Crystal, Symmetry, Case, observed, Method, Remark, Energy of formation [eV/atom]
TaTe2, P63/mmc, "2D sheet, number of layers: 1", -, PBE+D3(BJ), -, -0.16
alpha-quartz GeO2, -, -, "formation enthalpy -550 kJ/mol, or -1.9 eV/atom (298 K, thermochemical tables)", DFT-PBE, -, -1.61
Ni4CuAuIn6, Immm, -, -, PET-OMat-S (machine-learned potential), -, -0.15
ZrTiGeSi3, C2, -, -, DFT-PBE, -, -0.50
ordered Mo0.5W0.5S2, C2/m, -, -, PET-MAD-S 1.6+D3(BJ) (machine-learned potential), -, -1.04
HfCoNiSi2, C2/m, -, -, DFT-PBEsol, -, -0.82
Al4TeSeS2, -, 2D sheet, -, PBEsol+D3(BJ), doubtful: it includes the strain energy of another functional's geometry, -0.55
Zn2GeSiN4, Pc, -, -, MACE-MPA-0 (machine-learned potential), -, -0.54
Sn3Se5S, -, 2D sheet, -, MACE-MPA-0 (machine-learned potential), -, -0.35
TaTi3Si4, Pmmm, -, -, WC, doubtful: it includes the strain energy of another functional's geometry, -0.51
rock-salt SrO, -, -, "formation enthalpy -592 kJ/mol (NaCl type, 298 K)", DFT-PBEsol, doubtful: it includes the strain energy of another functional's geometry, -2.79
TiInO3, R3c, -, -, RPBE, doubtful: it includes the strain energy of another functional's geometry, -1.96
Sn2SiGeO8, Immm, -, -, DFT (LDA), -, -2.21
ordered InP0.8As0.2, R3m, -, -, DFT-PBE, -, -0.24
ordered Hf0.625Zr0.375Si, C2, -, -, PET-OMat-S (machine-learned potential), -, -0.86
La2ScTiO6, I4/m, -, -, DFT-PBE, -, -3.31
TiCrSb2, P-3m1, -, -, DFT-PBE, doubtful: it includes the strain energy of another functional's geometry, -0.17
MnGe, P213, -, -, DFT (LDA), doubtful: it includes the strain energy of another functional's geometry, -0.14
MoC, F-43m, -, MoC (phase not stated): formation enthalpy -0.04336 eV/atom (298 K), PET-OMat-S (machine-learned potential), -, 0.40
Ba3PbTi4O12, I4mm, -, -, DFT-PBE, -, -2.91
Mo4S7Se, P3m1, -, -, PBE+D3(BJ), -, -0.96
LaScTaNbO8, I-4, -, -, MACE-MPA-0 (machine-learned potential), -, -3.23
Cd2MgZn7Te10, Pm, -, -, DFT (LDA), doubtful: it includes the strain energy of another functional's geometry, -0.43
Cu6AsPS8, Pm, -, -, PET-OMat-S (machine-learned potential), -, -0.24
InGaNAs, P3m1, -, -, DFT-PBE, doubtful: it includes the strain energy of another functional's geometry, -0.03
PbHfNP, R3m, -, -, DFT-PBEsol, doubtful: it includes the strain energy of another functional's geometry, -0.65
Pb2ZrTiO6, Pmm2, -, -, DFT-PBEsol, doubtful: it includes the strain energy of another functional's geometry, -2.43
GaAl3N3P, P3m1, -, -, DFT-PBE, -, -0.75
TiMoN2, P-3m1, -, -, PET-OMat-S (machine-learned potential), -, -1.01
ordered SnSe1.75S0.25, R3m, -, -, DFT-PBEsol, -, -0.35
wurtzite GaAs, P63mc, -, GaAs (F-43m): formation enthalpy -71 kJ/mol (298 K), DFT-PBEsol, -, -0.30
ScAlO3, R3c, -, -, DFT-PBEsol, -, -3.36